| Crystal | Symmetry | Theory | Mean atomic volume [Å³/atom] | lab value |
|---|---|---|---|---|
| BaAtF | P4/nmm | r2SCAN+rVV10 | 30.2 | - |
| NaMnTiS4 | P2/m | r2SCAN meta-GGA | 20.8 | - |
| Zr6SiAs2 | P-62m | r2SCAN meta-GGA | 19.9 | - |
| YbCrPoO6 | P-31c | r2SCAN meta-GGA | 12.6 | - |
| SrIr2Ge2 | I4/mmm | r2SCAN meta-GGA | 19.0 | - |
| Ti5PdIn4 | P4/mmm | r2SCAN meta-GGA | 18.3 | - |
| LiBa5GaN3F5 | Pnma | r2SCAN meta-GGA | 17.8 | - |
| HfMn2Al5 | I4/mmm | r2SCAN meta-GGA | 15.2 | - |
| NaEr(SO4)2 | P21/m | r2SCAN meta-GGA | 12.5 | volume 12.70 Å³/atom (diffraction) |
| La2Y3S4 | C2/m | r2SCAN meta-GGA | 24.7 | - |
| Sc4Zn3In | R-3m | r2SCAN meta-GGA | 19.5 | - |
| SrSeBr | Cmce | r2SCAN+rVV10 | 30.1 | - |
| Ba4Mg | Cmme | r2SCAN meta-GGA | 56.8 | - |
| AuSc7S5 | Cmcm | r2SCAN meta-GGA | 18.7 | - |
| Hf2TiSe4 | C2/m | r2SCAN meta-GGA | 21.6 | - |
| AgHg2PaBr6 | P-3m1 | r2SCAN+rVV10 | 33.7 | - |